When Pb$_{4}$Si$_{4}$C$_{5}$Ge$_{3}$ (space group Pm) is calculated with DFT (LDA), the electronic DOS in a window of about ±0.4 eV centered on the Fermi energy is 0.202 states/eV per atom.
We ran DFT (LDA) on gold at the palladium position in LiPd$_{2}$Sn (space group Fm$\bar{3}$m) (1 in 16) and found that its electronic DOS in a window of about ±0.4 eV centered on the Fermi energy is 0.403 states/eV per atom.
When SrNbO3 (space group R-3m) is calculated with PW91, the electronic DOS in a window of about ±0.4 eV centered on the Fermi energy is 0.237 states/eV per atom.
We ran PW91 on RuRhAl2 (space group P4/mmm) (remark: doubtful) and found that its electronic DOS in a window of about ±0.4 eV centered on the Fermi energy is 0.391 states/eV per atom.
When hcp Ni (space group P63/mmc) is calculated with DFT (PBEsol), the electronic DOS in a window of about ±0.4 eV centered on the Fermi energy is 1.663 states/eV per atom, the spin polarization around the Fermi energy is -68.68 % and the maximum site-projected spin moment is 0.652 Bohr magnetons. Measurements on Ni (Fm-3m) find an ordered moment of 0.62 μB (for Ni, neutron scattering).
When chlorine at the selenium position in NbSSe (space group P$\bar{6}$m2) (1 in 8) is calculated with rev-vdW-DF2 (remark: doubtful), the electronic DOS in a window of about ±0.4 eV centered on the Fermi energy is 0.618 states/eV per atom.
When the neutral iron vacancy (12-fold site) in Mo$_{3}$Fe$_{3}$N (space group Fd$\bar{3}$m) (28-atom cell) is calculated with DFT (PBE) (remark: not the ground state; doubtful), the electronic DOS in a window of about ±0.4 eV centered on the Fermi energy is 1.028 states/eV per atom, the spin polarization around the Fermi energy is 5.78 %, the cell spin magnetic moment is 11.72 Bohr magnetons and the maximum site-projected spin moment is 1.734 Bohr magnetons.
When PbSiGe$_{2}$ (space group Pmn2$_{1}$) is calculated with DFT (PBE), the electronic DOS in a window of about ±0.4 eV centered on the Fermi energy is 0.138 states/eV per atom.
We ran DFT (r2SCAN) on ScVSi2S2 (space group P4mm) and found that its electronic DOS in a window of about ±0.4 eV centered on the Fermi energy is 0.399 states/eV per atom.
We ran DFT (r2SCAN) on indium at the cadmium position in Li$_{2}$CdPd (space group Fm$\bar{3}$m) (12.5% In) (remark: doubtful) and found that its electronic DOS in a window of about ±0.4 eV centered on the Fermi energy is 0.308 states/eV per atom.
We ran DFT (r2SCAN) on Sb substituting for Si (next to 4 Si) in Si3C (space group P-4m2) (3.33% Sb) and found that its electronic DOS in a window of about ±0.4 eV centered on the Fermi energy is 0.079 states/eV per atom.
We ran DFT (PBEsol) on oxygen at the sulfur position in iron thioindate (space group I4$_{1}$/amd) (1 in 16) and found that its electronic DOS in a window of about ±0.4 eV centered on the Fermi energy is 0.383 states/eV per atom, its spin polarization around the Fermi energy is -90.76 %, its cell spin magnetic moment is 16 Bohr magnetons and its maximum site-projected spin moment is 3.077 Bohr magnetons.